Simulation summary

CsNaO2Cl (#8)
functional: DFT (PBEsol)
remark: without LO-TO splitting
highest optical phonon frequency at Γ: 1179 1/cm

chromium monophosphide (#63)
functional: r2SCAN meta-GGA
remark: without LO-TO splitting
highest optical phonon frequency at Γ: 512 1/cm

chalcopyrite copper gallium ditelluride, uniaxial [110] strain of +3%
functional: MACE-MPA-0+D3(BJ) (machine-learned potential)
remark: without LO-TO splitting
highest optical phonon frequency at Γ: 200 1/cm

RbGaO2 (#122)
functional: DFT (PBEsol)
remark: without LO-TO splitting
highest optical phonon frequency at Γ: 760 1/cm

zinc-blende GaN (F-43m), +2.4% biaxial strain in the (110) plane
functional: PBEsol+D3(BJ)
remark: without LO-TO splitting
highest optical phonon frequency at Γ: 531 1/cm
observed: unstrained GaN (F-43m): highest zone-centre phonon 552 cm⁻¹

PbCaS2 (#166)
functional: r2SCAN meta-GGA
remark: without LO-TO splitting
highest optical phonon frequency at Γ: 255 1/cm

ditantalum silicide (#164), -1% (10-10) biaxial strain
functional: MACE-MPA-0 (machine-learned potential)
remark: without LO-TO splitting
highest optical phonon frequency at Γ: 369 1/cm

ZnCdGa4O8 (#12), shear strain of +2.4% between the [001] and [010] directions
functional: DFT (PBEsol)
remark: without LO-TO splitting
highest optical phonon frequency at Γ: 676 1/cm

LiBa4CuC2O10 (#121)
functional: DFT (PBEsol)
remark: without LO-TO splitting
highest optical phonon frequency at Γ: 1443 1/cm

Ru2CuAl9 (#164)
functional: PET-OMat-S (machine-learned potential)
remark: without LO-TO splitting
highest optical phonon frequency at Γ: 411 1/cm

MgZn3S4 (#12), cell parameters taken from MgCd3S4
functional: SevenNet-l3i5 (machine-learned potential)
remark: without LO-TO splitting
highest optical phonon frequency at Γ: 281 1/cm

Zr2As (#139), at p = 8 GPa
functional: SOGGA11
remark: without LO-TO splitting
highest optical phonon frequency at Γ: 277 1/cm